Computed values

When BeNaAgSiSe4 (I-4, No. 82) (ordered, space group I-4, 100% unlike pairs) is calculated with GGA-PBEsol, the volume is 22.5 Å³ per atom. When Ba2LaTaO6 (R-3, No. 148) is calculated with MACE-MPA-0 (machine-learned potential), the volume is 16.6 Å³ per atom. We ran r²SCAN on Nb3W7 (C2/m, No. 12) and found that its calculated band gap is 0.00 eV. When K2RuF6 (P-3m1, No. 164) is calculated with SevenNet-l3i5 (machine-learned potential), the volume is 15.6 Å³ per atom. When RbMgLiTe2 (I-4m2, No. 119) is calculated with r²SCAN, the volume is 32.3 Å³ per atom. We ran r²SCAN on V2CoIrSi2 (P-4m2, No. 115) (+2% [110] uniaxial strain) and found that its volume is 14.4 Å³ per atom. When ScCo2C (P6222) (at 10 GPa) is calculated with r²SCAN, the volume is 10.8 Å³ per atom. We ran rev-vdW-DF2 on YRh4Si6 (I-42m) and found that its calculated band gap is 0.00 eV. We ran HSE on Ti3PbO (Pm-3m) and found that its calculated band gap is 0.00 eV. We ran SCAN on CsLiAgF6 (P-31c, No. 163) (remark: doubtful: the average over energy may be far from the value at the Fermi level itself, and can even change the other way) and found that its density of states within about 0.4 eV of the Fermi level is 0.603 states/eV per atom. When TlYbO2 (R-3m, No. 166) is calculated with GGA-PBEsol, the volume is 15.7 Å³ per atom. When TaWS5 (C2/c) is calculated with GGA-PBEsol, the formation energy is -0.42 eV per atom. We ran SevenNet-l3i5 (machine-learned potential) on CrV2MoN4 (P3m1, No. 156) (ordered, space group P3m1, 4% unlike pairs) and found that its volume is 9.1 Å³ per atom. We ran MS-B86bl on Hf3Zr2N4 (C2/m, No. 12) (under an applied pressure of 2.5 GPa) and found that its density of states within about 0.2 eV of the Fermi level is 0.349 states/eV per atom. We ran SCAN+rVV10 on Sr3Sc2HfO9 (P-3m1, No. 164) and found that its density of states within about 0.4 eV of the Fermi level is 0.713 states/eV per atom. When MgLa2Co2 (Cmmm, No. 65) is calculated with GGA-PBEsol, the net magnetic moment is 0.28 μB per atom. We ran rVV10 on C24H16F4I2N2 (P-1, No. 2) and found that its volume is 11.2 Å³ per atom. In the lab, C24H16F4I2N2 (P-1) shows a volume of 11.66 Å³/atom (173 K, diffraction). We ran GGA-PBEsol on Sc2Hg3Sb4 (P-43m, No. 215) (+3.6% strain along [110], no Poisson relaxation) and found that its energy relative to the unstrained cell is 7.888 meV/atom and its uniaxial stress, positive in tension is 2.297 GPa. When Ni2CuGa (P4/mmm, No. 123) is calculated with GGA-PBEsol, the volume is 11.2 Å³ per atom. When Pb2SnHgS4 (P2/m, No. 10) (at the lattice parameters of Pb2SnHgSe4) is calculated with GGA-PBEsol, the calculated band gap is 0.00 eV. When Ba3Mn2O7 (Imm2) is calculated with HSE, the largest spin moment on one atom is 2.965 μB. When BaBiS3 (Pm-3m, No. 221) is calculated with MACE-MPA-0 (machine-learned potential), the volume is 29.5 Å³ per atom. When Ni2Cu3Au3 (P2/m) is calculated with r²SCAN, the net magnetic moment is 0.12 μB per atom. We ran rev-vdW-DF2 on Al7PAs6 (R3m, No. 160) and found that its calculated band gap is 1.44 eV. When RuCoCuAl (P4mm, No. 99) (+4.5% [001]/[110] shear strain) is calculated with PBEsol+SOC, the net magnetic moment is 0.39 μB per atom. When CrRhPtPd (P4mm, No. 99) is calculated with r²SCAN+rVV10, the net magnetic moment is 0.00 μB per atom. We ran DFT-LDA on TlAlPAs (I4_1md, No. 109) and found that its calculated band gap is 0.00 eV. We ran G0W0+BSE on C9H7N5 (P-1, No. 2) (under an applied pressure of 4.5 GPa) and found that its binding energy of the lowest direct exciton is 1.427 eV, its energy of the lowest bright exciton is 4.668 eV and its refractive index at 589 nm with excitons is 1.892. We ran MACE-MPA-0 (machine-learned potential) on In6NP4As (P3m1, No. 156) and found that its shear modulus (Hill average) is 26.28 GPa, its Young's modulus (Hill average) is 69.44 GPa, its elastic constant C11 is 102.5 GPa, its elastic constant C12 is 56.07 GPa, its elastic constant C13 is 37.75 GPa and its elastic constant C33 is 115.4 GPa. When Si3NbC2N2 (R3m, No. 160) is calculated with r²SCAN, the volume is 9.1 Å³ per atom. When BaCaMnO4 (Fmm2) is calculated with GGA-PBEsol (remark: doubtful: it relaxed to a cell whose proportions differ from the given one's by over 8%), the volume is 12.9 Å³ per atom. We ran GGA-PBEsol on BaSr3O3 (Imm2, No. 44) (remark: doubtful: the gap is so narrow that the bands may be inverted) and found that its hole mass (harmonic mean over directions) is 0.463 m_e.